DFT results

| crystal | space group | case | theory | remark | result | experiment |
|---|---|---|---|---|---|---|
| orthorhombic RuGa₂ | #70 | at 1.5 GPa | PET-OMat-S (machine-learned potential) | - | min. optical phonon freq. at Γ (imag. as negative) 73.36 cm^-1 | - |
| Ba3Tl2O6 | I4/mmm | - | r2SCAN | - | electronic density of states near the Fermi level (within about 0.4 eV) 0.064 states/eV per atom | - |
| rhombohedral Sr₂MgAg | #160 | - | r2SCAN | - | resistivity ρ at 300 K 16.2 uOhm cm | - |
| hexagonal CsZnSb | #187 | - | HSE06 | - | calculated lowest direct bandgap 1.147 eV; harmonic mean of the directional hole effective masses 0.153 m_0; G_Hill 17.17 GPa; aggregate Young's modulus Y (VRH) 42.03 GPa; C11 70.02 GPa; C12 20.73 GPa | - |
| orthorhombic SrAg₂SiS₄ | #23 | - | HSE06 | - | calculated band gap Eg 1.71 eV | SrAg2SiS4 (tetragonal Ag2BaGeS4 type, I-42m): band gap 2.08 eV (powder, diffuse reflectance) |
| Au3Cu | Pm-3m | - | r2SCAN | without LO-TO splitting | maximum zone-center phonon frequency (no LO-TO splitting) 156 cm^-1 | - |
| tetragonal Ce₃Ni₂O₆ | #139 | - | PET-OMat-S (machine-learned potential) | - | compression modulus 137 GPa | - |
| tetragonal ordered Sc₀.₂₅Ga₀.₂₅Al₀.₅N | #99 | at 6 GPa | mBJ | - | calculated lowest direct bandgap 1.671 eV | - |
| rhombohedral Ca₂FeAgO₆ | #148 | - | CHGNet 0.3.0 (machine-learned potential) | - | cell volume per atom 12.0 Å^3/atom | - |
| tetragonal B₅N₄As | #119 | - | HSE06 | - | calculated lowest direct bandgap 1.408 eV | - |
| rhombohedral LaFeO3 | R-3c | -2.4% biaxial strain in the (0001) plane | r2SCAN | - | lattice parameter a 5.477 Å; lattice parameter c 13.61 Å; D_calc 6.839 g/cm³; avg. NN distance rNN 2.060 Å; shortest Fe nearest-neighbour distance 1.976 Å; longest Fe–neighbour distance in the first coordination sphere 1.976 Å | unstrained LaFeO3 (perovskite, Pnma): density 6.631 g/cm³ (from unit-cell volume) |
| trigonal Sc₂HfIr₂ | #164 | +2.25% uniaxial strain along [11-20] | PBEsol | without LO-TO splitting | maximum zone-center phonon frequency (no LO-TO splitting) 257 cm^-1 | - |
| triclinic LaPdO₄ | #2 | - | r2SCAN | doubtful: the cells may be in different spin or electronic states, so their differences needn't come from the stated change | electronic density of states near the Fermi level (within about 0.2 eV) 0.622 states/eV per atom | - |
| trigonal ordered Cd₀.₆₂₅Hg₀.₁₂₅Zn₀.₂₅Se | #156 | - | r2SCAN | - | cell volume per atom 27.4 Å^3/atom | - |
| hexagonal LaCu₂Sn₃ | #191 | - | PBEsol | - | min. optical phonon freq. at Γ (imag. as negative) -32.02 cm^-1 | - |
| tetragonal Nb₄CuAl | #97 | - | SevenNet-0 (machine-learned potential) | - | C44 24.60 GPa; Hill-averaged Poisson ratio 0.430; longitudinal sound velocity vl (polycrystalline) 5.147 km/s; isotropic aggregate VS 1.805 km/s; Debye temperature derived from elastic moduli 238.8 K | - |
| orthorhombic BaSrZnGe | #38 | - | HSE12s | - | min. optical phonon freq. at Γ (imag. as negative) 75.58 cm^-1 | - |
| cubic Hf₂MnPd | #225 | - | vdW-DF-cx | - | cell volume per atom 16.4 Å^3/atom | - |
| cubic LaAu₂Cd | #225 | - | r2SCAN+SOC | - | electronic density of states near the Fermi level (within about 0.2 eV) 0.653 states/eV per atom | - |
| tetragonal PtNi₂Si₃ | #123 | - | BEEF-vdW | - | formation enthalpy -0.21 eV atom⁻¹ | - |
| hexagonal YInO₃ | #194 | on the lattice of LaInO3 | HSE06 | - | avg. NN distance rNN 2.198 Å; ⟨d⟩ from the Y site to its 6 NNs 2.406 Å | - |
| monoclinic ordered Hg₀.₅Zn₀.₅Se₀.₇₅Te₀.₂₅ | #8 | +2.4% biaxial strain in the (001) plane | PET-MAD-S 1.6 (machine-learned potential) | - | cell volume per atom 28.0 Å^3/atom | - |
| orthorhombic CaAuCu | #44 | - | r2SCAN | - | formation enthalpy -0.51 eV atom⁻¹ | - |
| orthorhombic Ca₂Mg₄PdPt₃ | #38 | - | PBEsol | - | electronic density of states near the Fermi level (within about 0.4 eV) 0.345 states/eV per atom; G_Hill 25.74 GPa; aggregate Young's modulus Y (VRH) 69.42 GPa; largest normal-mode wavenumber at the simulation cell's Brillouin-zone center 341.4 cm^-1; mixing energy relative to CaMg₂Pt₂ and CaMg₂Pd₂ in the I4/mmm structure -1.078 meV atom⁻¹; Hill-averaged Poisson ratio 0.348 | - |
| monoclinic K₃In₂I₅ | #12 | - | HSE06 | - | calculated band gap Eg 2.89 eV | - |
| trigonal GaBNP | #156 | at 2 GPa | HSE06 | - | calculated band gap Eg 1.49 eV | - |
| tetragonal Nb₅WSn₂ | #115 | - | PBEsol | doubtful | resistivity ρ at 300 K 159.6 uOhm cm | - |
| rhombohedral VFe₂Ni | #166 | on the lattice of MnFe2Ni | r2SCAN | doubtful | net magnetic moment μ 1.42 μB/atom | - |
| monoclinic Ba₂Cu₂HfSe₄S | #8 | - | HISS | - | me* 0.45 m_0 | - |
| tetragonal ZnP₂ | - | +3% biaxial strain in the (001) plane | HISS | - | calculated lowest direct bandgap 2.278 eV | unstrained ZnP2 (P41212): smallest direct gap 2.46 eV (optical spectra) |
| cubic ordered PtAl₀.₇₅Ga₀.₂₅ | #229 | - | HSE06 | - | formation enthalpy -0.98 eV atom⁻¹ | - |
| rhombohedral P₂SSe₂ | #166 | - | r2SCAN+D3(BJ) | - | harmonic mean of the directional hole effective masses 0.269 m_0 | - |